Computed values

KAg7Al8O16 (P1) by r2SCANh → computed bandgap 2.4 eV
CuAu-ordered GaAs0.5P0.5 by DD-r2SCANH with spin-orbit coupling → computed bandgap 1.9 eV; vs measured: GaAs0.5P0.5 (alloy, F-43m): band gap 2.0 eV (300 K)